Computed values

| formula | symmetry | system | functional | mean atomic volume [Å³ per atom] | experiment |
|---|---|---|---|---|---|
| Ga2Al2P3As | Amm2 | ε_[010] = +2.4%, uniaxial | DFT (LDA) | 20.7 | - |
| Zr2Sn2S7Se | P3m1 | at 0.5 GPa | r2SCAN+D3(BJ) | 22.9 | - |
| YV3O6 | R3 | - | DFT-PBE | 11.0 | - |
| TiCo3O6 | R3 | - | DFT-PBE | 9.4 | - |
| ZnO | F-43m | - | DFT (LDA) | 11.4 | ZnO (P63mc): volume 11.90 Å³/atom (293 K, diffraction) |
| TaNbVN3 | P3m1 | ε_[0001] = -1.5%, uniaxial | DFT (LDA) | 9.6 | - |
| zinc-blende CdTe | F-43m | - | optB88-vdW | 36.7 | volume 34.01 Å³/atom (diffraction) |
| Al3B5As8 | Cm | - | PET-MAD-S 1.6 (machine-learned potential) | 17.4 | - |